Zr3Fe2Au (P4/mmm) was studied in DFT-r2SCAN, where its theoretical bandgap equals 0.0 eV.
A 2D sheet of SnSe2 (R-3m) (3 layers) was studied in rVV10, where its theoretical direct band gap equals 0.426 eV. As measured, bulk SnSe2 (CdI2 type, P-3m1) has a smallest direct gap of 1.97 eV (single crystal, 77 K, allowed direct transitions, optical absorption edge).
Within DFT-HSE06, the Rb2CdZn2S4(010) surface (C2/m) (7.7 Å film) is found to have a theoretical direct band gap of 2.615 eV.
A neutral Zn vacancy defect (site 1 of 3) in Cd3Zn3S5Se (P1) (24-atom cell, from the pure elements) was studied in DFT-PBEsol (remark: doubtful: it relaxed to a cell whose proportions differ from the given one's by over 8%), where its defect formation enthalpy ΔH_f equals 3.5 eV.
the La3Co(100) surface (Pnma) (10.4 Å film) was studied in SOGGA (remark: doubtful: it includes the strain energy of another functional's geometry), where its surface energy σ equals 1.1 J/m2.
A neutral C vacancy defect (next to 6 Nb) in TiNbCSn (P-3m1) (32-atom cell, from the pure elements) was studied in DFT-r2SCAN, where its defect formation enthalpy ΔH_f equals 2.1 eV.
The (001) surface of NiWO4 (P21/c) (10.0 Å film) was studied in TASK, where its largest on-site spin moment equals 1.692 μB.
LaPtGeSi (P21/m) was studied in PET-OMat-S (machine-learned potential), where its formation enthalpy equals -1.0 eV per atom.
the InGa2AlO6(11-20) surface (R-3) (10.3 Å film) was studied in DFT-HSE06, where its theoretical bandgap equals 3.8 eV.
Within MACE-MPA-0 (machine-learned potential), a neutral Ge vacancy defect in La2GeS5 (Pbam) (32-atom cell, from the pure elements) is found to have a defect formation enthalpy ΔH_f of 2.1 eV.
Within rMS-RPBEl, a neutral Ti interstitial in Mg7TiH16 (Fm-3m) (24-atom cell) is found to have a density of states N(E) averaged over approximately E_F ± 0.4 eV of 0.133 states/eV per atom, a net magnetic moment of the simulation cell (spin only) of 1.032 μB and a largest on-site spin moment of 0.628 μB.
Within DFT-HSE06, Se substituting for Cl (site 1 of 2) in Li6NCl3 (P-3m1) (1 in 12) (remark: doubtful) is found to have a theoretical largest E_g near the Fermi energy of 3.699 eV, a net magnetic moment of the simulation cell (spin only) of 0.000 μB and a largest on-site spin moment of 0.000 μB.
Within LAK, AuCu4In (F-43m) is found to have a density of states N(E) averaged over approximately E_F ± 0.4 eV of 0.323 states/eV per atom.
SrPtGa3 (I4mm) was studied in DFT-HSE06, where its density of states N(E) averaged over approximately E_F ± 0.4 eV equals 0.363 states/eV per atom.
Within r2SCAN+D3(BJ), Cl substituting for Se (3-fold site) in As2SSe2 (C2/m) (1 in 12) is found to have a net magnetic moment of the simulation cell (spin only) of 1 μB and a largest on-site spin moment of 0.177 μB.
SrPdAuAsSb (P4/nmm) was studied in rVV10, where its theoretical bandgap equals 0.0 eV.
Within DFT-r2SCAN, a neutral Ba vacancy in BaMg6Sn2 (P4/mmm) (36-atom cell, from the pure elements) (remark: doubtful) is found to have a defect formation enthalpy ΔH_f of 3.3 eV.
the InGaNAs(010) surface (Cm) (7.4 Å film) was studied in DFT-r2SCAN, where its average nearest-neighbor distance equals 2.103 Å, its geometric slab thickness excluding atomic radii equals 7.046 Å and its minimum nearest-neighbour distance equals 1.848 Å.
A S substitutional on O (1-fold site) in Sn3PO4F3 (P1) (1 in 12) was studied in HSE12, where its theoretical largest E_g near the Fermi energy equals 4.606 eV and its theoretical E_gap (HOMO-LUMO) equals 4.606 eV. As measured, undoped Sn3PO4F3 (R3) has a band gap of 4.31 eV (powder, 295 K, diffuse reflectance).
Within r2SCAN+SOC, a neutral Ba vacancy in BaPt2P2 (I4/mmm) (25-atom cell, from the pure elements) is found to have a defect formation enthalpy ΔH_f of 4.1 eV.
Within DFT-r2SCAN, La3YSn4 (Cm) is found to have a formation enthalpy of -0.9 eV per atom.
Within DFT-PBEsol, the (100) surface of W5Ag3 (Immm) (5.0 Å film) (remark: doubtful: the cell's symmetry or starting geometry may have kept it from a lower structure) is found to have an electron work function of 4.2 eV.
Within DFT-PBEsol, the In2Se5(100) surface (I4/m) (10.9 Å film) is found to have a surface energy σ of 0.2 J/m2.
Within HSEsol, the (100) surface of CoPTe (P21/c) (11.5 Å film) (remark: doubtful: it includes the strain energy of another functional's geometry) is found to have a surface energy σ of 0.7 J/m2.
the ordered NaCl0.8Br0.2(110) surface (C2/m) (11.4 Å film) was studied in DFT-r2SCAN, where its ionisation energy equals 6.6 eV.
the HgBi2(10-10) surface (P-3m1) (11.7 Å film) was studied in rVV10, where its electron work function equals 4.3 eV.
A Bi substitutional on Ti in HfGa2-type TiAl2 (1 in 8) was studied in rev-vdW-DF2 (remark: doubtful: it includes the strain energy of another functional's geometry), where its energy of substitution equals 3.7 eV.
Within DFT-r2SCAN, Sc8FeRu3Pd4 (I4/mmm) is found to have a mixing energy relative to Sc2RuPd and Sc2FePd in the P4/mmm structure of 2.367 meV atom⁻¹.
The (100) surface of Tl2MnSiSe4 (I-42m) (11.9 Å film) was studied in r2SCAN+rVV10 (remark: not the ground state), where its largest on-site spin moment equals 4.486 μB.
Neutral antisite Sn on the Ta sublattice (site 2 of 2) in Ta3Sn (P4/mmm) (32-atom cell) was studied in r2SCAN+SOC, where its density of states N(E) averaged over approximately E_F ± 0.4 eV equals 0.575 states/eV per atom.
Neutral antisite In on the Ga sublattice (site 1 of 2) in ordered In0.5Ga0.5N (Amm2) (32-atom cell, from the pure elements) was studied in DFT-HSE06, where its defect formation enthalpy ΔH_f equals 1.3 eV.
Within HSE06+D3, HfZrTiSe6 (Cm) is found to have an average nearest-neighbor distance around Zr (CN = 6) of 2.670 Å and an average nearest-neighbor distance around Hf (CN = 6) of 2.650 Å.